First-principles data

Q: What does DFT-r2SCAN give for Li5NdB16O28 (P1)?
A: The atomic volume is 9.7 Å³ per atom.

As measured, NaGeSbO5 (C2/c) has a volume of 12.21 Å³/atom (diffraction).
Task: estimate the DFT-HSE06 result for NaGeSbO5 (C2/c).
Answer: atomic volume 12.4 Å³ per atom

Q: What does DFT-r2SCAN give for NaW2N2F7 (Cm)?
A: The atomic volume is 14.6 Å³ per atom.

Q: What does DFT-r2SCAN give for Cu4Zr3Te8 (P3m1)?
A: The atomic volume is 27.0 Å³ per atom.

Q: What does DFT-r2SCAN give for ZrTi2H3 (R-3m)?
A: The atomic volume is 11.0 Å³ per atom.

Q: What does r2SCAN+rVV10 give for Zn(IO3)(OH) (Cc)?
A: The atomic volume is 13.8 Å³ per atom.

Task: estimate the DFT-r2SCAN result for KBrCl4 (P-1).
Answer: atomic volume 31.4 Å³ per atom

Measurements on RbAuSe (Cmcm) find a volume of 31.76 Å³/atom (diffraction).
Q: What does r2SCAN+rVV10 give for RbAuSe (Cmcm)?
A: The atomic volume is 31.3 Å³ per atom.

Task: estimate the DFT-r2SCAN result for KMg2In4 (P4/mmm).
Answer: atomic volume 29.7 Å³ per atom

Task: estimate the DFT-r2SCAN result for W2ReFe2 (R-3m).
Answer: atomic volume 14.2 Å³ per atom

Task: estimate the DFT-r2SCAN result for RbCaRhH6 (R3m).
Answer: atomic volume 14.8 Å³ per atom

When BaZnSbF (P4/nmm) is measured, the volume is 24.08 Å³/atom (293 K, diffraction).
Q: What does r2SCAN+rVV10 give for BaZnSbF (P4/nmm)?
A: The atomic volume is 23.7 Å³ per atom.

Task: estimate the DFT-r2SCAN result for CaCd4Ge3 (P4/mmm) (non-spin-polarized).
Answer: atomic volume 23.1 Å³ per atom

Q: What does DFT-r2SCAN give for KHS (P4/nmm)?
A: The atomic volume is 22.4 Å³ per atom.

Q: What does r2SCAN+rVV10 give for Cs3LiAg2Te3 (Amm2)?
A: The atomic volume is 36.7 Å³ per atom.

Task: estimate the DFT-r2SCAN result for ScZrZn2 (Fm-3m).
Answer: atomic volume 18.4 Å³ per atom

Task: estimate the DFT-r2SCAN result for Pt3Pb7 (Im-3m).
Answer: atomic volume 25.5 Å³ per atom

Task: estimate the r2SCAN+D4 result for thorium ditelluride (P4/nmm).
Answer: atomic volume 32.4 Å³ per atom

When Tl2PbHfSe4 (C2/c) is measured, the volume is 27.82 Å³/atom (296 K, diffraction).
Q: What does r2SCAN+rVV10 give for Tl2PbHfSe4 (C2/c)?
A: The atomic volume is 28.0 Å³ per atom.

Q: What does DFT-r2SCAN give for divanadium hydride (P42/nnm)?
A: The atomic volume is 9.7 Å³ per atom.

Q: What does DFT-r2SCAN give for BaNiGeN (P4/nmm)?
A: The atomic volume is 18.3 Å³ per atom.

Task: estimate the DFT-r2SCAN result for CuSiB6 (Cmce).
Answer: atomic volume 8.9 Å³ per atom

Q: What does r2SCAN+rVV10 give for YBiSe (P4/nmm)?
A: The atomic volume is 26.7 Å³ per atom.

When CaP2O6 (Cc) is measured, the volume is 13.07 Å³/atom (296 K, diffraction).
Task: estimate the DFT-r2SCAN result for calcium metaphosphate (P1).
Answer: atomic volume 16.1 Å³ per atom